According to DFT (PBE), TiAu2 [I4/mmm] has a spin magnetic moment of Ti of 0.46 μB. At the PET-OMAD, Reuss's bound at 300 K, on a structure that the potential relaxed and DFT didn't level, Mg2Si [Fm-3m] shows a bulk modulus K of 52 GPa. When it is measured, the bulk modulus is 55 GPa (Voigt average from measured stiffnesses). At the BLYP level, Heusler Co2FeGa shows a volume of 12.2 Å^3/atom. Measurements on it find a volume of 11.80 Å³/atom (diffraction). According to revPBE+D3, tetragonal dimanganese antimonide [P4/nmm] has a volume of 15.6 Å^3/atom. In experiments on Mn2Sb (P4/nmm), the volume is 18.17 Å³/atom (diffraction). According to B3LYP, spinel CdCr2Se4 [Fd-3m] has a ΘD of 273 K. In the lab, CdCr2Se4 (Fd-3m) shows a Debye temperature of 237 K (polycrystal, calorimetric, low-temperature heat capacity). At the BLYP level, V2CAs MAX phase shows a heat of formation of -0.42 eV atom⁻¹. According to SCAN, Ba2ZrS4 [I4/mmm] has an a of 4.978 angstrom and a unit-cell parameter c of 15.804 angstrom. Experiment gives Ba2ZrS4 (I4/mmm) a = 4.854, c = 15.911 Å (single crystal, 100 K, single-crystal X-ray diffraction). At the r2SCAN0 level, manganese phosphorus trisulfide [C2/m] (remark: in its own antiferromagnetic order) shows a magnetization M of 0.00 μB per atom. At the r2SCANh level, beryllium aluminate [Pnma] shows a calculated bandgap energy of 8.38 eV. Experimentally, it has a band gap of 9.0 eV (single crystal, 300 K, estimate from VUV reflection and luminescence excitation spectra). At the rev-vdW-DF2 level, lead germanate [P3] shows a bulk modulus K of 38 GPa. In experiments on it, the bulk modulus is 39.51 GPa (trigonal, single crystal, 298 K, Hill average of single-crystal constants, adiabatic, ultrasonic pulse). According to DFT (PBEsol), BaIn2O4 [P21/c] has a heat of formation of -1.96 eV atom⁻¹. According to RPBE, Zr2Ag [I4/mmm] has an a of 3.286 angstrom and a unit-cell parameter c of 12.259 angstrom. In the lab, it shows a = 3.246, c = 12.004 Å (diffraction). According to optB88-vdW, molybdenum sesquisulfide [P21/m] has a volume of 16.8 Å^3/atom. When Mo2S3 (P21/m) is measured, the volume is 16.48 Å³/atom (diffraction). According to PET-OMATPES (a learned potential that was trained on r2SCAN), at its own relaxed structure and not DFT's, Lu5Ge3 [P63/mcm] has a volume of 22.7 Å^3/atom. At the r2SCANh level, beryllonite (sodium beryllium phosphate) [P21/c] shows an a of 8.100 angstrom, a lattice parameter b of 7.771 angstrom, a unit-cell parameter c of 16.280 angstrom and a unit-cell angle β of 119.78 °. According to rVV10, tetragonal europium orthovanadate [I41/amd] has a magnetization M of 1.00 μB per atom. According to DFT (PBEsol), wurtzite cadmium sulfide (remark: of the electrons alone, at long wavelengths) has an optical refractive index of 2.50 and a Δn of 0.0159. In experiments on it, the refractive index is 2.5 (greenockite) and the size of the birefringence is 0.018 (single crystal, at 650 nm). According to DFT (PBE), tetragonal potassium superoxide has a calculated bandgap energy of 0.00 eV. According to DFT (PBE), pyrite-type manganese disulfide has a spin magnetic moment of Mn of 3.95 μB. Experimentally, it has an ordered moment of 5 μB (for Mn, 4.2 K). According to vdW-DF-cx, L12 TiRh3 has a volume of 13.8 Å^3/atom. Measurements on TiRh3 (Pm-3m) find a volume of 13.96 Å³/atom (diffraction). At the B3LYP level, CsCl-type YMg shows a heat of formation of -0.13 eV atom⁻¹. In experiments on it, the formation enthalpy is -25.2 kJ/mol (powder). At the r2SCAN meta-GGA level, tantalum(V) nitride [Cmcm] shows a heat of formation of -1.27 eV atom⁻¹. When Ta3N5 (Cmcm) is measured, the formation enthalpy is -849.8 kJ/mol (powder, high-temperature oxide melt drop solution calorimetry). At the r2SCAN+D3 level, Fe4O5 [Cmcm] shows a heat of formation of -1.52 eV atom⁻¹. According to r2SCAN0, benitoite (BaTiSi3O9) has a rigidity modulus μ of the isotropic aggregate of 65.9 GPa, a Young's modulus of a randomly oriented polycrystal of 169 GPa, a Poisson's ratio of a randomly oriented polycrystal of 0.280, an elastic stiffness c11 of 208 GPa, an elastic stiffness c12 of 72.3 GPa and an elastic stiffness c13 of 88.5 GPa. According to rVV10, silver orthoperiodate [R-3c] has an a of 5.992 angstrom and a unit-cell parameter c of 33.007 angstrom. In the lab, it shows a = 5.937, c = 32.147 Å (diffraction). At the SCAN level, zinc-blende aluminum arsenide [F-43m] shows an a of 5.670 angstrom. Experiment gives it a = 5.661 Å (zincblende, 298 K). According to rev-vdW-DF2, Mg3Al2Si3O12 [Ia-3d] has an elastic stiffness c33 of 282 GPa, an elastic stiffness c44 of 86.0 GPa and an elastic stiffness c66 of 86.0 GPa. Measurements on it find a C44 of 91.6 GPa (garnet, Brillouin scattering). According to HSEsol, nickel subsulfide [R32] has a ΘD of 467 K. According to vdW-DF3-opt2, As2O5 [P212121] has a heat of formation of -1.19 eV atom⁻¹. When As2O5 (P212121) is measured, the formation enthalpy is -221.1 kcal/mol (298 K). At the SCAN level, monoclinic copper germanium sulfide shows a volume of 18.2 Å^3/atom. At the DFT (PBEsol) level, orthorhombic cesium lead bromide shows a bulk modulus K of 19 GPa. In experiments on CsPbBr3 (Pnma), the bulk modulus is 17.5 GPa (orthorhombic perovskite, 300 K, high-pressure synchrotron powder XRD). According to r2SCAN+D4, tetragonal rubidium dihydrogen phosphate has a heat of formation of -1.97 eV atom⁻¹. Measurements on RbH2PO4 (I-42d) find a formation enthalpy of -1569.7 kJ/mol (298 K).